[DFT-LDA] In2Sc2YN5 in Imm2, No. 44: volume = 12.1 Å³/atom
[r2SCAN+D3(BJ)-ATM] SnGaB2 in R-3m, No. 166, external pressure of 7.5 GPa: volume = 12.6 Å³/atom
[PBE+U] V2CdB2O7 in R-3c, No. 167: net magnetic moment = 0.00 μB/atom
[DFT-LDA] CoZn2O3 in Cm: density of states within about 0.4 eV of the Fermi level = 0.439 states/eV per atom, largest spin moment on one atom = 2.315 μB
[rev-vdW-DF2] CrMoTe4 in P-6m2, No. 187, shear strain of +1.5% between the [11-20] and [1-100] directions: net magnetic moment = 0.34 μB/atom
[r2SCAN+rVV10] NbTaP2 in Imm2, No. 44, ordering with Imm2 symmetry, 17% of pairs unlike (remark: doubtful: it includes the strain energy of another functional's geometry): formation energy = -1.06 eV/atom
[DFT (PBEsol)] GaNO4 in I-4, No. 82: volume = 11.1 Å³/atom
[DFT (PBEsol)] Ru2GeSi in P4/mmm: formation energy = -0.50 eV/atom
[RPBE+D3] beta-Ge3N4 in P6_3/m, No. 176: computed smallest direct gap = 1.947 eV
[DFT (r2SCAN)] PtTa3Si4 in Pm, No. 6: density of states within about 0.2 eV of the Fermi level = 0.462 states/eV per atom
[GFN1-xTB (tight binding)] MoW3Se8 in P6_3/mmc, No. 194: energy relative to the Pmm2 order = 2.216 meV/atom
[DFT (r2SCAN)] GaV4S8 in F-43m, No. 216: volume = 17.6 Å³/atom; vs experimental value: volume = 17.34 Å³/atom (diffraction)
[DFT (r2SCAN)] body-centered tetragonal ZnO: hole mass (harmonic mean over directions) = 0.532 m_e; vs experimental value: ZnO (wurtzite, P63mc): hole mass = 0.6 m_e (298 K)
[PET-MAD-S 1.6 (machine-learned potential)] CrW3O12 in Pmm2, No. 25: volume = 13.6 Å³/atom
[WC] AlInS3 in R-3, No. 148: volume = 19.8 Å³/atom
[DFT (PBE)] GaFe6YGe5 in P6mm, No. 183: volume = 14.1 Å³/atom